With GFN1-xTB (tight binding), we obtain for Sn2Si5C2Ge5 [R3m] (+2% uniaxial strain along [0001]) a computed band gap of 0.00 eV.
Calculations on Y3TaO7 [Cmcm] (at 4 GPa) with optB88-vdW yield a computed band gap of 3.46 eV.
With DFT (PBE), we obtain for Hf3ZrO8 [P-4m2] (+2.4% biaxial strain in the (001) plane, other dimensions held) a computed band gap of 3.95 eV.
With DFT (PBE), we obtain for SnZrSr2O6 [#87] (lattice parameters set to Sr2TiSnO6 values) a computed band gap of 4.52 eV.
With GW (G₀W₀@PBE), we obtain for GeS [#160] (remark: doubtful: the gap is so narrow that the bands may be crossed or inverted) a computed band gap of 0.12 eV. Experimentally, GeS (orthorhombic distorted rocksalt, Pnma) has a band gap of 1.7 eV.
Calculations on In3P2Sb [Imm2] with HSE06+D3(BJ) yield a computed band gap of 0.64 eV.
With rSCAN, we obtain for In3Li [#194] a computed band gap of 0.00 eV.
With HSEsol, we obtain for GaP [#187] a computed band gap of 0.00 eV. As measured, GaP (F-43m) has a band gap of 2.26 eV (300 K).
Calculations on Sc3GaO6 [#146] ((0001) in-plane biaxial strain of -1%) with HSE06 hybrid DFT yield a computed band gap of 6.19 eV.
With HSEsol, we obtain for Ge2SbInTe5 [#156] (lattice parameters set to Ge2SbGaTe5 values) (remark: doubtful: the step to a band edge, which was taken from another method's bands, may not hold here) a computed band gap of 0.00 eV.
With PBE0, we obtain for GaAlBi2 [P-4m2] (on the lattice of GaAlSb2) a computed band gap of 0.41 eV.
Calculations on LuLaO3 [#167] (at 4 GPa) with revPBE+D3(BJ) yield a computed band gap of 4.00 eV. Experimentally, LuLaO3 (Pnma) has an optical gap of 5.6 eV (at an unstated temperature, on a single crystal).
Calculations on tetragonal BeSO4 (at 4 GPa) with HSE06@PBE yield a computed band gap of 9.21 eV.
With PW91, we obtain for 2H delafossite AlCuO2 a computed band gap of 1.84 eV.
Calculations on InNaO [P4/mmm] with PBE+D3 yield a computed band gap of 0.00 eV.
Calculations on In3BP4 [#215] (at 1 GPa) with HSE06@PBE yield a computed band gap of 1.10 eV.
With PBE+D3(BJ), we obtain for wurtzite AlAs [#186] (lattice parameters set to GaAs values) a computed band gap of 1.67 eV. Measurements on unstrained AlAs (F-43m) find a band gap of 2.16 eV (298 K).
With r2SCAN meta-GGA, we obtain for SrSi2 [P4132] (-1.5% biaxial strain in the (111) plane) a computed band gap of 0.00 eV. As measured, unstrained SrSi2 (P4332) has a band gap of 0.04 eV (polycrystal, electrical transport).
Calculations on SnZnCdO4 [#74] (-4.5% uniaxial deformation along [100]) with LDA (VWN) yield a computed band gap of 0.44 eV.
With DFT (PBE), we obtain for rocksalt TlBr (lattice parameters set to TlI values) a computed band gap of 2.69 eV. In the lab, unstrained TlBr (Pm-3m) shows a band gap of 2.68 eV.
Calculations on Ti7ZrN8 [#12] ((001)-plane biaxial strain: +1%, cell clamped out of plane) with vdW-DF-C09 yield a computed band gap of 0.00 eV.
Calculations on Ti4HfN5 [#87] (+1% uniaxial deformation along [001]) with r2SCAN meta-GGA yield a computed band gap of 0.00 eV.
Calculations on ZnTe [F-43m] (+2.4% biaxial strain in the (001) plane) with HSE06 hybrid DFT yield a computed band gap of 1.50 eV. Measurements on unstrained ZnTe (cubic, F-43m) find a band gap of 2.25 eV (300 K).
With HSE06@PBE, we obtain for InGaPAs [Pmm2] (-0.5% biaxial strain in the (100) plane) a computed band gap of 0.82 eV.